Calculated properties

* GaN, temperature: 300: r2SCAN max. principal κ_L (300 K, BTE, r2SCAN) 232.22 W/mK, isotopically pure average lattice thermal conductivity at 300 K (r2SCAN, BTE) 314.73 W/mK, Γ_4ph/Γ_total of heat-carrying phonons at 300 K (r2SCAN, BTE) 6.0 %, phonon MFP at 50% of cumulative κ_L at 300 K from the Boltzmann transport equation with r2SCAN 356.7 nm, BTE-calculated LTC along the a axis at 300 K using r2SCAN 229.64 W/mK, r2SCAN lattice thermal conductivity κ_L in the b direction at 300 K from the phonon Boltzmann equation 229.64 W/mK; vs measured: thermal conductivity 2 W/(cm K) (single crystal, 1e+18 carriers per cm³, in the basal plane, 298 K, n-type, laser flash)
* CsAlO2 (Fd-3m), temperature: 300: r2SCAN max. principal κ_L (300 K, BTE, r2SCAN) 4.94 W/mK, isotopically pure average lattice thermal conductivity at 300 K (r2SCAN, BTE) 4.95 W/mK, Γ_4ph/Γ_total of heat-carrying phonons at 300 K (r2SCAN, BTE) 26.7 %, phonon MFP at 50% of cumulative κ_L at 300 K from the Boltzmann transport equation with r2SCAN 3.2 nm, BTE-calculated LTC along the a axis at 300 K using r2SCAN 4.94 W/mK, r2SCAN lattice thermal conductivity κ_L in the b direction at 300 K from the phonon Boltzmann equation 4.94 W/mK
* Cu2GaAlTe4 (I-4): r2SCAN+rVV10 max. principal κ_L (300 K, BTE, r2SCAN) 12.19 W/mK
* MgAl2SiN4 (I-42m), temperature: 300, grain: 20: r2SCAN max. principal κ_L (300 K, BTE, r2SCAN) 125.85 W/mK, isotopically pure average lattice thermal conductivity at 300 K (r2SCAN, BTE) 131.70 W/mK, Γ_4ph/Γ_total of heat-carrying phonons at 300 K (r2SCAN, BTE) 1.8 %, phonon MFP at 50% of cumulative κ_L at 300 K from the Boltzmann transport equation with r2SCAN 169.9 nm, BTE-calculated LTC along the a axis at 300 K using r2SCAN 125.85 W/mK, r2SCAN lattice thermal conductivity κ_L in the b direction at 300 K from the phonon Boltzmann equation 125.85 W/mK
* Be2GeO4 (Pnnm): r2SCAN max. principal κ_L (300 K, BTE, r2SCAN) 40.34 W/mK, phonon thermal conductivity divided by linear expansion coefficient at 300 K from r2SCAN 3.22 MW/m
* In4Se2S (Pnnm), temperature: 300: r2SCAN+rVV10 max. principal κ_L (300 K, BTE, r2SCAN) 1.44 W/mK, isotopically pure average lattice thermal conductivity at 300 K (r2SCAN, BTE) 0.96 W/mK, Γ_4ph/Γ_total of heat-carrying phonons at 300 K (r2SCAN, BTE) 15.0 %, phonon MFP at 50% of cumulative κ_L at 300 K from the Boltzmann transport equation with r2SCAN 21.2 nm, BTE-calculated LTC along the a axis at 300 K using r2SCAN 0.61 W/mK, r2SCAN lattice thermal conductivity κ_L in the b direction at 300 K from the phonon Boltzmann equation 0.82 W/mK
* MgNi3O7 (R-3), temperature: 300: r2SCAN max. principal κ_L (300 K, BTE, r2SCAN) 48.62 W/mK, isotopically pure average lattice thermal conductivity at 300 K (r2SCAN, BTE) 35.52 W/mK, Γ_4ph/Γ_total of heat-carrying phonons at 300 K (r2SCAN, BTE) 2.9 %, phonon MFP at 50% of cumulative κ_L at 300 K from the Boltzmann transport equation with r2SCAN 157.8 nm, BTE-calculated LTC along the a axis at 300 K using r2SCAN 48.62 W/mK, r2SCAN lattice thermal conductivity κ_L in the b direction at 300 K from the phonon Boltzmann equation 48.62 W/mK
* LiBO2 (P21/c): r2SCAN max. principal κ_L (300 K, BTE, r2SCAN) 14.23 W/mK
* γ-Li2BeSiO4: r2SCAN max. principal κ_L (300 K, BTE, r2SCAN) 17.11 W/mK
* ordered Ga0.125Al0.875N (Cm): r2SCAN max. principal κ_L (300 K, BTE, r2SCAN) 147.10 W/mK
* Cu2SiTe3 (Cc), temperature: 300: r2SCAN max. principal κ_L (300 K, BTE, r2SCAN) 6.37 W/mK, isotopically pure average lattice thermal conductivity at 300 K (r2SCAN, BTE) 6.25 W/mK, Γ_4ph/Γ_total of heat-carrying phonons at 300 K (r2SCAN, BTE) 12.2 %, phonon MFP at 50% of cumulative κ_L at 300 K from the Boltzmann transport equation with r2SCAN 120.3 nm, BTE-calculated LTC along the a axis at 300 K using r2SCAN 6.37 W/mK, r2SCAN lattice thermal conductivity κ_L in the b direction at 300 K from the phonon Boltzmann equation 6.07 W/mK
* Cs2NiSe16 (P-4b2), temperature: 300: r2SCAN+rVV10 max. principal κ_L (300 K, BTE, r2SCAN) 0.32 W/mK, isotopically pure average lattice thermal conductivity at 300 K (r2SCAN, BTE) 0.29 W/mK, Γ_4ph/Γ_total of heat-carrying phonons at 300 K (r2SCAN, BTE) 15.3 %, phonon MFP at 50% of cumulative κ_L at 300 K from the Boltzmann transport equation with r2SCAN 7.6 nm, BTE-calculated LTC along the a axis at 300 K using r2SCAN 0.32 W/mK, r2SCAN lattice thermal conductivity κ_L in the b direction at 300 K from the phonon Boltzmann equation 0.32 W/mK
* ZrSn2Se4 (C2/m): r2SCAN+rVV10 max. principal κ_L (300 K, BTE, r2SCAN) 3.45 W/mK
* K2SiS4 (P-1), temperature: 300: r2SCAN max. principal κ_L (300 K, BTE, r2SCAN) 0.59 W/mK, isotopically pure average lattice thermal conductivity at 300 K (r2SCAN, BTE) 0.49 W/mK, Γ_4ph/Γ_total of heat-carrying phonons at 300 K (r2SCAN, BTE) 20.4 %, phonon MFP at 50% of cumulative κ_L at 300 K from the Boltzmann transport equation with r2SCAN 7.8 nm, BTE-calculated LTC along the a axis at 300 K using r2SCAN 0.39 W/mK, r2SCAN lattice thermal conductivity κ_L in the b direction at 300 K from the phonon Boltzmann equation 0.50 W/mK
* ZnBe2S3 (I-4m2), temperature: 300: r2SCAN max. principal κ_L (300 K, BTE, r2SCAN) 34.85 W/mK, isotopically pure average lattice thermal conductivity at 300 K (r2SCAN, BTE) 30.72 W/mK, Γ_4ph/Γ_total of heat-carrying phonons at 300 K (r2SCAN, BTE) 5.7 %, phonon MFP at 50% of cumulative κ_L at 300 K from the Boltzmann transport equation with r2SCAN 206.8 nm, BTE-calculated LTC along the a axis at 300 K using r2SCAN 34.85 W/mK, r2SCAN lattice thermal conductivity κ_L in the b direction at 300 K from the phonon Boltzmann equation 34.85 W/mK
* thortveitite (Sc2Si2O7) (C2/m), temperature: 300: r2SCAN max. principal κ_L (300 K, BTE, r2SCAN) 10.79 W/mK, isotopically pure average lattice thermal conductivity at 300 K (r2SCAN, BTE) 9.78 W/mK, Γ_4ph/Γ_total of heat-carrying phonons at 300 K (r2SCAN, BTE) 14.5 %, phonon MFP at 50% of cumulative κ_L at 300 K from the Boltzmann transport equation with r2SCAN 42.4 nm, BTE-calculated LTC along the a axis at 300 K using r2SCAN 9.96 W/mK, r2SCAN lattice thermal conductivity κ_L in the b direction at 300 K from the phonon Boltzmann equation 8.55 W/mK; vs measured: thermal conductivity 9.3 W/(m K) (polycrystal, 295 K, steady-state thermoreflectance)
* moissanite-6H (SiC): r2SCAN max. principal κ_L (300 K, BTE, r2SCAN) 420.91 W/mK
* 4H-SnS2 (P63mc): r2SCAN+rVV10 max. principal κ_L (300 K, BTE, r2SCAN) 15.90 W/mK
* xenotime YPO4 (I41/amd), temperature: 300: r2SCAN max. principal κ_L (300 K, BTE, r2SCAN) 22.46 W/mK, isotopically pure average lattice thermal conductivity at 300 K (r2SCAN, BTE) 17.23 W/mK, Γ_4ph/Γ_total of heat-carrying phonons at 300 K (r2SCAN, BTE) 5.8 %, phonon MFP at 50% of cumulative κ_L at 300 K from the Boltzmann transport equation with r2SCAN 46.4 nm, BTE-calculated LTC along the a axis at 300 K using r2SCAN 14.57 W/mK, r2SCAN lattice thermal conductivity κ_L in the b direction at 300 K from the phonon Boltzmann equation 14.57 W/mK; vs measured: thermal conductivity 12.02 W/(m K) (polycrystal, 98% dense, 293 K, from thermal diffusivity and specific heat)
* ordered In0.25Al0.75Sb (I-42m), temperature: 300: r2SCAN max. principal κ_L (300 K, BTE, r2SCAN) 20.83 W/mK, isotopically pure average lattice thermal conductivity at 300 K (r2SCAN, BTE) 20.34 W/mK, Γ_4ph/Γ_total of heat-carrying phonons at 300 K (r2SCAN, BTE) 13.6 %, phonon MFP at 50% of cumulative κ_L at 300 K from the Boltzmann transport equation with r2SCAN 378.9 nm, BTE-calculated LTC along the a axis at 300 K using r2SCAN 20.83 W/mK, r2SCAN lattice thermal conductivity κ_L in the b direction at 300 K from the phonon Boltzmann equation 20.83 W/mK
* AlSbO4 (P2/c): r2SCAN max. principal κ_L (300 K, BTE, r2SCAN) 28.35 W/mK, phonon thermal conductivity divided by linear expansion coefficient at 300 K from r2SCAN 5.06 MW/m
* LiZrPtIn (F-43m), temperature: 300: r2SCAN max. principal κ_L (300 K, BTE, r2SCAN) 8.74 W/mK, isotopically pure average lattice thermal conductivity at 300 K (r2SCAN, BTE) 8.92 W/mK, Γ_4ph/Γ_total of heat-carrying phonons at 300 K (r2SCAN, BTE) 8.7 %, phonon MFP at 50% of cumulative κ_L at 300 K from the Boltzmann transport equation with r2SCAN 41.8 nm, BTE-calculated LTC along the a axis at 300 K using r2SCAN 8.74 W/mK, r2SCAN lattice thermal conductivity κ_L in the b direction at 300 K from the phonon Boltzmann equation 8.74 W/mK
* Dy2O2Se (P-3m1), temperature: 300: r2SCAN max. principal κ_L (300 K, BTE, r2SCAN) 17.53 W/mK, isotopically pure average lattice thermal conductivity at 300 K (r2SCAN, BTE) 15.99 W/mK, Γ_4ph/Γ_total of heat-carrying phonons at 300 K (r2SCAN, BTE) 6.0 %, phonon MFP at 50% of cumulative κ_L at 300 K from the Boltzmann transport equation with r2SCAN 45.4 nm, BTE-calculated LTC along the a axis at 300 K using r2SCAN 17.53 W/mK, r2SCAN lattice thermal conductivity κ_L in the b direction at 300 K from the phonon Boltzmann equation 17.53 W/mK
* Be2SiS4 (P21), temperature: 300: r2SCAN+rVV10 max. principal κ_L (300 K, BTE, r2SCAN) 20.93 W/mK, isotopically pure average lattice thermal conductivity at 300 K (r2SCAN, BTE) 14.86 W/mK, Γ_4ph/Γ_total of heat-carrying phonons at 300 K (r2SCAN, BTE) 5.4 %, phonon MFP at 50% of cumulative κ_L at 300 K from the Boltzmann transport equation with r2SCAN 102.2 nm, BTE-calculated LTC along the a axis at 300 K using r2SCAN 13.06 W/mK, r2SCAN lattice thermal conductivity κ_L in the b direction at 300 K from the phonon Boltzmann equation 20.93 W/mK